{"formula": "BiTe", "sg": "R-3m", "xc": "r²SCAN+rVV10", "average volume per atom [Å³/atom]": 33.1, "lab value": "BiTe (P-3m1): volume 33.94 Å³/atom (diffraction)"}
{"formula": "Th2Pt2Au2InSn", "sg": "P-3m1", "xc": "PBEsol", "average volume per atom [Å³/atom]": 21.8}
{"formula": "GeO2", "sg": "C2/c", "xc": "r2SCAN", "average volume per atom [Å³/atom]": 13.1, "lab value": "GeO2 (P42/mnm): volume 9.20 Å³/atom (diffraction)"}
{"formula": "KCdGaAs2", "sg": "Pnma", "xc": "HSE06+D3", "average volume per atom [Å³/atom]": 24.2}
{"formula": "Y6Al2N", "sg": "Fm-3m", "xc": "r2SCAN", "average volume per atom [Å³/atom]": 24.6}
{"formula": "Ta2NbB2", "sg": "P4/mbm", "xc": "r2SCAN", "average volume per atom [Å³/atom]": 12.6}
{"formula": "Ru4Os5Ga3Al3Si9", "sg": "P-1", "xc": "r2SCAN", "average volume per atom [Å³/atom]": 14.1}
{"formula": "MgBe2O3", "sg": "Cmc2_1", "xc": "r2SCAN", "average volume per atom [Å³/atom]": 8.2}
{"formula": "B2O3", "sg": "Pbca", "xc": "r2SCAN", "average volume per atom [Å³/atom]": 7.4, "lab value": "B2O3 (P3121): volume 9.05 Å³/atom (diffraction)"}
{"formula": "FeAlN2", "sg": "I-42d", "xc": "r2SCAN", "average volume per atom [Å³/atom]": 10.8}
{"formula": "Hf5N2", "sg": "C2/c", "xc": "r2SCAN", "average volume per atom [Å³/atom]": 16.5}
{"formula": "In4S5", "sg": "R-3m", "xc": "r²SCAN+rVV10", "average volume per atom [Å³/atom]": 22.2}
{"formula": "PbV2O5", "sg": "Pmmn", "xc": "r²SCAN+U", "average volume per atom [Å³/atom]": 13.4}
{"formula": "MnV5O12", "sg": "C2", "xc": "r²SCANh", "average volume per atom [Å³/atom]": 9.6}
{"formula": "GeAs2S", "sg": "Pmn21", "xc": "r²SCAN+rVV10", "average volume per atom [Å³/atom]": 22.4}
{"formula": "Rb3NaEr2(IO3)F9", "sg": "R3m", "xc": "r2SCAN", "average volume per atom [Å³/atom]": 17.6}
{"formula": "ZnSnN2", "sg": "Pmc21", "xc": "r²SCAN+rVV10", "average volume per atom [Å³/atom]": 13.4}
{"formula": "KNaSb2Se4", "sg": "P1", "xc": "r²SCAN+rVV10", "average volume per atom [Å³/atom]": 30.2}
{"formula": "PaC", "sg": "P63/mmc", "xc": "r2SCAN", "average volume per atom [Å³/atom]": 16.1}
{"formula": "Rh3ZnGa2", "sg": "P4/mmm", "xc": "r2SCAN", "average volume per atom [Å³/atom]": 13.4}
{"formula": "Ca2NiTiO5", "sg": "P2_1/m", "xc": "r²SCAN+rVV10", "average volume per atom [Å³/atom]": 11.5}
{"formula": "La3ScAl2O9", "sg": "P-3c1", "xc": "r2SCAN", "average volume per atom [Å³/atom]": 11.7}
{"formula": "BiSnTe", "sg": "P-3m1", "xc": "r²SCAN+rVV10", "average volume per atom [Å³/atom]": 32.3}
{"formula": "TaPtAl", "sg": "F-43m", "xc": "HSE06", "average volume per atom [Å³/atom]": 18.2}
{"formula": "BaMg4Cd2", "sg": "P4_2/mnm", "xc": "r2SCAN", "average volume per atom [Å³/atom]": 26.9}
{"formula": "Hg2Si3S8", "sg": "P-4", "xc": "r²SCAN+rVV10", "average volume per atom [Å³/atom]": 22.8}
{"formula": "V2MoTc", "sg": "Fm-3m", "xc": "r2SCAN", "average volume per atom [Å³/atom]": 13.9}
{"formula": "Ba7Ca2Si12O15(CN2)6N8", "sg": "P1", "xc": "PBE0", "average volume per atom [Å³/atom]": 15.0}
{"formula": "Li2VO2F", "sg": "P-3m1", "xc": "r²SCAN+U", "average volume per atom [Å³/atom]": 8.7}
{"formula": "CuAuAl2Te4", "sg": "I-42m", "xc": "r²SCAN+rVV10", "average volume per atom [Å³/atom]": 28.2}
{"formula": "SrAlSn", "sg": "P3m1", "xc": "r2SCAN", "average volume per atom [Å³/atom]": 29.3}
{"formula": "Ti3TaN4", "sg": "R-3m", "xc": "r2SCAN", "average volume per atom [Å³/atom]": 9.8}